First-principles data

compound & symmetry & system & measured & theory & remark & result \\
\hline
monoclinic MnAuS$_2$ & P2/c & - & - & DFT-r2SCAN & - & density of states within about 0.4 eV of the Fermi level 0.450 states/eV per atom; spin polarisation near the Fermi level -22.40 %; largest spin moment on one atom 2.411 μB \\
rhombohedral Lu$_4$Sb$_2$BiAs & R$\bar{3}$m & superlattice with 2/2 periodicity & - & DFT-PBEsol & - & calculated band gap 0.00 eV \\
monoclinic NiCoSi$_2$ & P2$_1$/m & superlattice with 1/1 periodicity & - & SOGGA & - & volume 11.5 Å³ per atom \\
Ag2SiSTe2 & Cmc21 & - & - & DFT-HSE06 & - & volume 27.1 Å³ per atom \\
orthorhombic PdNiCo$_8$ & Pmmn & superlattice with 2/2 periodicity & - & MACE-MPA-0 (machine-learned potential) & - & volume 11.5 Å³ per atom \\
CuNiO2 & P-4m2 & 2 + 2 superlattice & - & DFT-HSE06 & - & volume 10.2 Å³ per atom \\
triclinic SnAg$_2$AsS$_4$ & P1 & - & - & DFT-HSE06 & doubtful: it includes the strain energy of another functional's geometry & formation energy -0.14 eV per atom \\
hexagonal barium silicide & P6/mmm & - & volume = 26.87 Å³/atom (diffraction) & DFT (LDA) & - & volume 23.7 Å³ per atom \\
CaCuAuSn2 & P2/m & 1 + 1 superlattice & - & optPBE-vdW & doubtful: it includes the strain energy of another functional's geometry & formation energy -0.38 eV per atom \\
rhombohedral Ir$_2$Ta$_3$Zr$_3$ & R32 & - & - & DFT-HSE06 & - & density of states within about 0.4 eV of the Fermi level 0.555 states/eV per atom \\
rhombohedral Cu$_3$PtMg$_2$ & R$\bar{3}$m & - & - & DFT-PBEsol & - & volume 14.5 Å³ per atom \\
tetragonal ordered PdAl$_{0.5}$Ga$_{0.5}$ & P4/mmm & superlattice with 1/1 periodicity & - & DFT (LDA) & - & bulk modulus 178 GPa \\
tetragonal ordered In$_{0.5}$Ga$_{0.5}$P & P$\bar{4}$2$_1$m & superlattice with 2/2 periodicity & In0.5Ga0.5P (alloy, F-43m): electron mass = 0.092 m_e (film, optically detected cyclotron resonance) & DFT-r2SCAN & - & mean electron effective mass 0.31 electron masses \\
cubic PbCoMnZr & F$\bar{4}$3m & - & - & DFT-PBEsol & not the ground state; doubtful: the cells may be in different spin or electronic states, so their differences needn't come from the stated change & formation energy 0.10 eV per atom \\
orthorhombic AgTi & Pmma & - & AgTi (P4/nmm): formation enthalpy = -3.199 kJ/mol, or -0.01658 eV/atom (powder, direct synthesis calorimetry) & AM05 & doubtful: it includes the strain energy of another functional's geometry & formation energy 0.08 eV per atom \\
Ba2SrMgSe2S2 & Pm & 3 + 3 superlattice & - & DFT-PBEsol & - & mean electron effective mass 0.42 electron masses \\
orthorhombic YGe$_3$ & Cmcm & - & - & HISS & - & volume 20.4 Å³ per atom \\
orthorhombic indium(II) selenide & Pnnm & - & InSe (phase not stated): electron mass = 0.143 m_e & PBEsol+D3(BJ) & - & mean electron effective mass 0.22 electron masses \\
tetragonal PtNiTi$_4$ & P4/nmm & superlattice with 2/2 periodicity & - & DFT-HSE06 & - & calculated band gap 0.00 eV \\
hexagonal Ir$_6$MoMn & P$\bar{6}$m2 & superlattice with 1/1 periodicity & - & DFT-PBEsol & - & density of states within about 0.4 eV of the Fermi level 0.789 states/eV per atom; spin polarisation near the Fermi level 36.87 %; largest spin moment on one atom 2.517 μB \\
MnGaB & C2/m & - & - & DFT-PBEsol & - & volume 10.2 Å³ per atom \\
orthorhombic ordered Cd$_{0.5}$Hg$_{0.5}$SnSe & Pccm & superlattice with 1/1 periodicity & - & DFT-r2SCAN & - & formation energy -0.24 eV per atom \\
orthorhombic Ru$_2$V$_5$Ta$_5$ & Pmma & superlattice with 2/2 periodicity & - & DFT-HSE06 & - & calculated band gap 0.00 eV \\
cubic Cr$_4$TaHf & F$\bar{4}$3m & - & - & DFT-PBEsol & - & bulk modulus 234 GPa \\